First-principles data

optB88-vdW predicts that VHf2NbO8 (Cmm2) (remark: doubtful: it includes the strain energy of another functional's geometry) has a formation enthalpy of -3.3 eV/atom.
DFT (PBEsol) gives Pt8SeS7 (P1) (+1.6% uniaxial strain along [010], other dimensions held) a strain energy per atom of 2.932 meV/atom and a uniaxial stress (tension positive) of 3.484 GPa.
PET-OMat-S (machine-learned potential) gives Ru12Al2Ge (I4/m) a K_0 of 250 GPa.
DFT-LDA predicts that Pb3In2O5Se (P4/mmm) has an atomic volume of 17 Å³ per atom.
DFT (PBEsol) gives Ta2MnIn (P4/mmm) a lowest optical phonon frequency at Γ (imaginary shown as negative) of 67.14 cm⁻¹.
evGW@r2SCAN predicts that monoclinic ZrO2 (P2_1/c) (+4.5% shear, axes [010] and [100]) has a theoretical band gap of 5.9 eV. In the lab, unstrained ZrO2 (P21/c) shows a band gap of 5.5 eV.
r2SCAN meta-GGA predicts that Ti3MoAl2 (Cmmm) has a maximum distance from Mo to its first-shell neighbors of 2.711 Å.
HSE06 hybrid DFT gives RhPd3 (C2/m) (remark: doubtful: it includes the strain energy of another functional's geometry) a ΔE relative to Pmmn of 78.69 meV/atom.
BEEF-vdW gives LiSc2BiO6 (R3) (-2.25% biaxial strain in the (0001) plane, other dimensions held) an orientationally averaged effective hole mass (harmonic average) of 1.918 mₑ, a strain energy per atom of 12.72 meV/atom and an average in-plane stress (tensile positive) of -7.231 GPa.
r2SCAN meta-GGA predicts that Sc4AlSeS2 (P2/m) has a density ρ of 3.730 g/cm³, a mean nearest-neighbour (NN) spacing of 2.646 Å, a length of lattice vector a of 6.667 Å, a unit cell dimension b of 3.676 Å, a c of 6.695 Å and a β (conventional cell) of 108.3 deg.
HISS gives Hf2Zr4MnSn2 (Amm2) an average DOS within approximately ±0.2 eV of the Fermi level of 0.538 states/eV per atom.
HSEsol predicts that Ta3ReS6Se2 (Imm2) has a theoretical band gap of 0.0 eV.
DFT-LDA gives TiSe (P-6m2) an atomic volume of 16 Å³ per atom. Measurements on TiSe (P63/mmc) find a volume of 17.06 Å³/atom (diffraction).
r2SCAN meta-GGA gives YNaPb2S4 (P2/m) a formation enthalpy of -1.4 eV/atom.
DFT (PBEsol) gives Au3NbS3Se (R3m) a formation enthalpy of -0.4 eV/atom.
DSH predicts that C6H3Cl2NO2 (P2_1/m) (at 4 GPa) has a theoretical band gap of 4.1 eV.
DFT (PBEsol) gives YRuPO (P4/nmm) (-1% biaxial strain in the (001) plane) an average DOS within approximately ±0.2 eV of the Fermi level of 0.299 states/eV per atom, a strain energy per atom of 2.528 meV/atom and an average in-plane stress (tensile positive) of -2.557 GPa.
SCAN gives InVO4 (I4_1/a) (using the ScVO4 cell parameters) (remark: doubtful) an orientationally averaged effective hole mass (harmonic average) of 1.927 mₑ.
r2SCAN meta-GGA predicts that CrRh5 (P4/mmm) (+1.2% uniaxial strain parallel to [100]) has a c of 11.21 Å, a density ρ of 11.65 g/cm³, a mean nearest-neighbour (NN) spacing of 2.616 Å, a shortest Cr–neighbor distance in the first coordination shell of 2.566 Å, a maximum distance from Cr to its first-shell neighbors of 2.701 Å and an average strain perpendicular to the loading direction of -0.290 %.
DFT (PBEsol) gives Rb4O8ICl3 (Imm2) (+1% uniaxial strain parallel to [010]) an orientationally averaged effective hole mass (harmonic average) of 1.709 mₑ, a strain energy per atom of 0.076 meV/atom and a uniaxial stress (tension positive) of 0.258 GPa.
r2SCAN meta-GGA gives GaB3P2Sb2 (Amm2) a density ρ of 5.031 g/cm³, a mean nearest-neighbour (NN) spacing of 2.135 Å, a length of lattice vector a of 3.531 Å, a unit cell dimension b of 7.310 Å, a c of 10.42 Å and an average nearest-neighbor distance at the 4-coordinate B site of 2.177 Å.
r2SCAN meta-GGA gives NbMnPd6 (P4/mmm) (at 10 GPa) a theoretical band gap of 0.0 eV.
PBEsol+DMFT predicts that ScFe2Ga4 (I4/mmm) (at 6 GPa) has a largest paramagnetic-state d-shell local moment at long times of 1.185 μB, a maximum equal-time d-shell moment of 2.022 μB and a quasiparticle mass renormalization of 2.888.
PBE0 predicts that RbNaCuP (P2_1/m) has a theoretical direct gap E_g,dir of 2.626 eV.
WC predicts that PdAuIn (I4mm) (-2.25% uniaxial strain along [001], other dimensions held) has an average DOS within approximately ±0.2 eV of the Fermi level of 0.360 states/eV per atom and an average v_F of 10.33 10⁵ m/s.
HSE06 hybrid DFT gives Fe2Pt5Zn (I4/mmm) (spins antiparallel between neighbouring (110) planes) a total magnetic moment per atom of 0.0 μB/atom.
DFT (PBEsol) predicts that Cd2SbCl (R3m) (using the Cd2AsCl cell parameters) has an average DOS within approximately ±0.2 eV of the Fermi level of 0.202 states/eV per atom and an average v_F of 5.108 10⁵ m/s.
r2SCAN meta-GGA predicts that CrPd9Ag2 (P4/mmm) (spins antiparallel between neighbouring (100) planes) has an average DOS within approximately ±0.4 eV of the Fermi level of 1.057 states/eV per atom, a max. atomic spin moment m_s of 3.426 μB and a ΔE vs. ferromagnetic start of -30.42 meV per Cr atom.
BLYP gives Ti6NbAl5 (P2/m) an average DOS within approximately ±0.4 eV of the Fermi level of 0.861 states/eV per atom.
HSE06+D3(BJ) gives ZrPt2SSe5 (P3m1) (using the VPt2SSe5 cell parameters) an average DOS within approximately ±0.2 eV of the Fermi level of 0.100 states/eV per atom.
r2SCAN meta-GGA predicts that HfZrInAl (P4mm) has a theoretical band gap of 0.0 eV.
DFT (PBEsol) gives ordered AlP0.5As0.5 (Pmn2_1) (-2.4% uniaxial strain parallel to [010]) a lowest optical phonon frequency at Γ (imaginary shown as negative) of 64.48 cm⁻¹, an orientationally averaged electronic relative permittivity ε_r,∞ of 8.993 and a direction-averaged n(0) of 2.999.